DFT results

Formula & Space group & lab value & Method & Mean atomic volume [Å^3/atom] \\
\hline
MnCoSn & Cmcm & - & r²SCAN & 15.4 \\
Na$_2$Ca$_3$Sb$_4$ & P2$_1$/c & - & r2SCAN+rVV10 & 30.1 \\
SrPd2GaGe & I4mm & - & r²SCAN & 20.1 \\
neodymium ditelluride & I4/mmm & NdTe2 (P4/nmm): volume 29.30 Å³/atom (diffraction) & GGA-PBE & 31.2 \\
ordered Ta$_{0.5}$Nb$_{0.5}$Be$_2$ & F$\bar{4}$3m & - & r²SCAN & 11.6 \\
ThCo & Cmcm & volume 21.16 Å³/atom (diffraction) & GGA-PBE & 20.7 \\
barium hydride & P4/nmm & BaH2 (Pnma): volume 18.54 Å³/atom (diffraction) & r2SCAN+rVV10 & 18.4 \\
KNbSiO$_5$ & P$\bar{3}$m1 & - & r²SCAN & 14.5 \\
LaGdPb & P6$_3$/mmc & - & r²SCAN & 32.0 \\
GdIrSnH$_2$ & P6$_3$/mmc & - & r²SCAN & 14.7 \\
LaCd$_2$ & P6/mmm & - & r²SCAN & 26.8 \\
LiV$_3$O$_6$ & P$\bar{1}$ & - & r²SCAN & 9.3 \\